{"formula": "ZnSiCS", "sg": "R3m, #160", "xc": "LDA", "directional harmonic mean hole mass ⟨1/m_h*⟩⁻¹ [m_e]": 0.479}
{"formula": "InGaAs₂", "sg": "P3m1, #156", "case": "neutral In vacancy defect (site 1 of 3), 48-atom cell", "xc": "PBEsol", "remark": "doubtful: the moment doesn't fit the electron count, so bands are partly filled on this k-mesh", "cell spin magnetic moment [μB]": 0.552, "largest atomic spin magnetic moment [μB]": 0.092}
{"formula": "NaCl-type HfC", "case": "neutral H in an interstitial position, 32-atom cell, from the pure elements", "xc": "MACE-MPA-0 (machine-learned potential)", "formation energy [eV]": 0.8}
{"formula": "TaNbN₂", "case": "(010) film, about 12 Å thick (on the ordered crystal's own axes), with P for the outermost N", "xc": "LDA", "DOS near E_F (about ±0.2 eV) [states/eV per atom]": 0.513}
{"formula": "GeSb₂Te₄", "sg": "R3m, #160", "xc": "LDA", "atomic volume [Å3/atom]": 29}
{"formula": "HfZr₂Ti₃N₆", "sg": "C2/m, #12", "xc": "SevenNet-0 (machine-learned potential)", "lowest optical phonon frequency at Γ (imaginary shown as negative) [cm^-1]": 108.1}
{"formula": "Ti₈C₅", "sg": "R3̄m, #166", "case": "substitutional N impurity at the C site (site 3 of 3), 1 in 10", "xc": "PBEsol", "unit-cell parameter a [Å]": 6.066, "c [Å]": 14.65, "average distance from the impurity site to the 6 nearest atoms [Å]": 2.117, "lattice volume change on a per-atom basis [%]": -0.817}
{"formula": "CoSi2", "sg": "R-3m", "case": "Pd substituting for Co, under -1% of biaxial strain in the (111) plane, 1 in 8", "xc": "PBEsol", "ΔE_sub [eV]": 0.9}
{"formula": "WMoSTe3", "sg": "P3m1", "case": "neutral S-on-W antisite, 24-atom cell, from the pure elements", "xc": "r2SCAN+rVV10", "formation energy [eV]": 4.2}
{"formula": "HfTi₃O₈", "sg": "Cmmm, #65", "case": "neutral Ti vacancy defect (site 2 of 2), 24-atom cell", "xc": "PBEsol", "mean outward displacement of first-shell atoms from the defect site [Å]": 0.117, "largest displacement magnitude among host-lattice atoms [Å]": 0.151}
{"formula": "4H diamond (C)", "sg": "P6₃/mmc, #194", "xc": "PBEsol", "atomic volume [Å3/atom]": 6, "experimental value": "C (Fd-3m): volume 5.67 Å³/atom (diffraction)"}
{"formula": "(0001)-oriented InCu₃O₂ surface", "sg": "R3̄m, #166", "case": "9.7 Å film", "xc": "PBEsol", "⟨d_NN⟩ [Å]": 1.926, "film thickness (nucleus to nucleus) [Å]": 8.061, "min. internuclear distance [Å]": 1.829}
{"formula": "NbC", "case": "(110) film, about 13 Å thick", "xc": "PBE", "work function Φ [eV]": 3.9}
{"formula": "L12 Ni₃Pt", "sg": "Pm3̄m, #221", "xc": "PBE", "DOS near E_F (about ±0.2 eV) [states/eV per atom]": 1.634, "average Fermi velocity [10⁵ m/s]": 2.509, "spin polarization near the Fermi level [%]": -67.34, "largest atomic spin magnetic moment [μB]": 0.719}
{"formula": "SnZnTe₂", "sg": "R3m, #160", "case": "substitutional Hg impurity at the Zn site, 1 in 7", "xc": "HSE06@PBE", "calculated widest band gap in the vicinity of the Fermi level [eV]": 0.595, "calculated energy separation between the highest filled and lowest empty states [eV]": 0.595}
{"formula": "tetrarooseveltite (BiAsO₄)", "case": "(0 0 1) surface plane, 11.6 Å film", "xc": "PBEsol", "valence band maximum below the vacuum level [eV]": 7.3}